Calculated properties

BaAuSn (Pnma)
functional: HSE06
calculated Eg: 0.00 eV

SrCrS2 (P4/nmm)
functional: r2SCAN
total magnetic moment per atom: 1.00 Bohr magnetons per atom

TiAuGa (P-6m2)
functional: PBEsol+DMFT
largest persistent d-electron local moment in the paramagnet: 0.401 Bohr magnetons
largest equal-time local magnetic moment of any d shell: 1.687 Bohr magnetons
m*/m_band: 1.341

Ir2TeSeF2 (P3m1), P3m1 configuration, 25% heteroatomic pairs
functional: rev-vdW-DF2
cell volume per atom: 17.5 A^3/atom

K2SI3Br3 (Fmm2)
functional: r2SCAN
median photon energy of the optical transitions: 2.777 eV

Mg2MnCl6 (C2/m), FM
functional: PBEsol
maximum local spin moment: 4.322 Bohr magnetons

GeS (Imma), pressurized to 3 GPa
functional: rev-vdW-DF2
cell volume per atom: 23.8 A^3/atom
experiment: GeS (Pnma) at ambient pressure: volume = 20.48 Å³/atom (diffraction)

InCuS (R-3m)
functional: r2SCAN
unit-cell parameter a: 6.121 angstrom
c-axis lattice parameter: 24.86 angstrom
crystallographic density Dx: 5.197 g/cm3
average distance from each atom to its closest neighbor: 2.341 angstrom

ZrAgGe (P4/nmm), at the lattice parameters of ZrCuGe
functional: r2SCAN
DOS near EF (about ±0.2 eV): 0.352 states/eV per atom

RhGa2 (P4/mmm), on the lattice of CoGa2
functional: HSE06
calculated Eg: 0.00 eV

Ag2MgSiS4 (Pmn21)
functional: r2SCAN
hole conductivity effective mass (directional harmonic mean): 1.044 m_0

Hf5ZrSe8 (P1), +0.5% uniaxial strain along [001]
functional: WC
DOS near EF (about ±0.4 eV): 0.508 states/eV per atom

Zr6WPd (I4/mmm)
functional: mBEEF
cell volume per atom: 20.5 A^3/atom

TaSn3S2Se6 (P3m1), pressurized to 3 GPa
functional: r2SCAN+D3(BJ)
unit-cell parameter a: 3.665 angstrom
c-axis lattice parameter: 23.41 angstrom
crystallographic density Dx: 6.555 g/cm3
average distance from each atom to its closest neighbor: 2.617 angstrom
minimum first-shell coordination distance d_min of Sn: 2.569 angstrom
maximum distance from Sn to its first-shell neighbors: 2.662 angstrom

LaSn2BiO6 (R-3)
functional: r2SCAN
effective mass of electrons: 0.84 m_0

Ca3STe2 (P-3m1)
functional: AM05
formation energy per atom: -1.74 eV/atom

SrLu2HfO6 (R-3)
functional: PBEsol
hole conductivity effective mass (directional harmonic mean): 3.150 m_0

Cu4AgAl (C2/m)
functional: PET-OMAD-S (machine-learned potential)
Hill shear modulus: 43.59 GPa
polycrystalline Young's modulus (Hill): 118.2 GPa
Voigt-Reuss-Hill Poisson ratio ν_VRH: 0.355
longitudinal sound speed in the polycrystalline material: 4.794 km/s
transverse sound velocity vt of the polycrystalline aggregate: 2.270 km/s
Debye temperature (elastic): 325.7 K

TiIrCuIn (F-43m), -0.8% biaxial strain in the (111) plane
functional: r2SCAN
calculated Eg: 0.00 eV

Ba3ScO (Pm-3m)
functional: HSE06
DOS near EF (about ±0.2 eV): 0.974 states/eV per atom

MgPb2SeTe2 (Immm)
functional: LDA
remark: doubtful: it includes the strain energy of another functional's geometry
formation energy per atom: -0.55 eV/atom

Mg5PdIn2 (I4/mmm), (001) biaxial strain, ε = -1%
functional: PBEsol
remark: doubtful
DOS near EF (about ±0.2 eV): 0.330 states/eV per atom

TaRuFeIn (F-43m)
functional: PBEsol
B0: 232 GPa

Ir3Ge (Fm-3m)
functional: HSE06
calculated Eg: 0.00 eV